Calculated properties

| formula | symmetry | case | functional | remark | result | measured |
|---|---|---|---|---|---|---|
| monoclinic AlCu2O4Sc | P2/m | neutral Cu-on-Al antisite defect, supercell size: 32 atoms | HSE03 | doubtful | calculated largest eigenvalue gap in the neighborhood of the Fermi level 1.749 eV | - |
| tetragonal Ba2O6ScTa | P4/mmm | neutral O vacancy defect (next to 2 Sc), supercell size: 30 atoms | HSE06 | doubtful: the moment doesn't fit the electron count, so bands are partly filled on this k-mesh | calculated largest eigenvalue gap in the neighborhood of the Fermi level 2.542 eV; calculated ε(lowest unoccupied) − ε(highest occupied) 0.000 eV; net spin magnetization integrated over the cell 1.5 μ_B; maximum spin magnetic moment on a single atom 0.069 μ_B | undoped Ba2O6ScTa (Fm-3m): band gap = 4.66 eV (powder, diffuse reflectance) |
| SbBr3 | C2/m | Te substituting for Br (site 2 of 2), 1 in 24 | PBE0@PBE | - | calculated largest eigenvalue gap in the neighborhood of the Fermi level 1.796 eV; calculated ε(lowest unoccupied) − ε(highest occupied) 1.655 eV; net spin magnetization integrated over the cell 1 μ_B; maximum spin magnetic moment on a single atom 0.361 μ_B | - |
| monoclinic O6Pb2TiZr | Cm | neutral O vacancy defect (next to 1 Ti and 1 Zr), supercell size: 30 atoms | r²SCAN+rVV10 | - | calculated largest eigenvalue gap in the neighborhood of the Fermi level 1.512 eV; calculated ε(lowest unoccupied) − ε(highest occupied) 1.112 eV | - |
| rhombohedral Sb2Te3 | R-3m | neutral Sb vacancy defect, supercell size: 35 atoms | LDA | - | calculated largest eigenvalue gap in the neighborhood of the Fermi level 0.206 eV; calculated ε(lowest unoccupied) − ε(highest occupied) 0.000 eV | undoped Sb2Te3 (tetradymite, R-3m): band gap = 0.3 eV (298 K) |
| orthorhombic CdSSeZn | Pmm2 | - | PBE+D3 | - | calculated largest eigenvalue gap in the neighborhood of the Fermi level 0.886 eV; calculated ε(lowest unoccupied) − ε(highest occupied) 0.886 eV | Cd0.5Zn0.5S0.5Se0.5 (wurtzite, P63mc): band gap = 2.45 eV (film, 300 K, optical transmission) |
| ZnO | Imm2 | under -4.5% of biaxial strain in the (110) plane | HSE06 | - | calculated largest eigenvalue gap in the neighborhood of the Fermi level 2.385 eV; calculated ε(lowest unoccupied) − ε(highest occupied) 2.385 eV | unstrained ZnO (phase not stated): band gap = 3.35 eV (bulk literature value) |
| monoclinic Cd6S3Se2Te | Cm | neutral Se vacancy defect (site 2 of 2), supercell size: 36 atoms | r2SCAN | - | calculated largest eigenvalue gap in the neighborhood of the Fermi level 1.375 eV; calculated ε(lowest unoccupied) − ε(highest occupied) 1.375 eV | - |
| trigonal Al4SSeTe2 | P3m1 | neutral Se-on-S antisite defect, supercell size: 32 atoms | HSE06@PBE | - | calculated largest eigenvalue gap in the neighborhood of the Fermi level 1.443 eV; calculated ε(lowest unoccupied) − ε(highest occupied) 1.443 eV | - |
| W3MoS8 | P-6m2 | - | PBE0@PBE | - | calculated largest eigenvalue gap in the neighborhood of the Fermi level 2.050 eV; calculated ε(lowest unoccupied) − ε(highest occupied) 2.050 eV | Mo0.25W0.75S2 (alloy, P63/mmc): optical gap = 1.9 eV (1 layer, reflectance contrast at room temperature) |
| ordered Sb2S1.5Te1.5 | - | Te-site I (site 1 of 3) in a sheet, site fraction 1/6 | HSE06 | - | calculated largest eigenvalue gap in the neighborhood of the Fermi level 1.045 eV; calculated ε(lowest unoccupied) − ε(highest occupied) 0.000 eV | - |
| rutile MgF2 | P42/mnm | Zn substituting for Mg, 1 in 8 | PBEsol+D3 | - | calculated largest eigenvalue gap in the neighborhood of the Fermi level 5.826 eV; calculated ε(lowest unoccupied) − ε(highest occupied) 5.826 eV | undoped MgF2 (P42/mnm): band gap = 12.4 eV (reflectance) |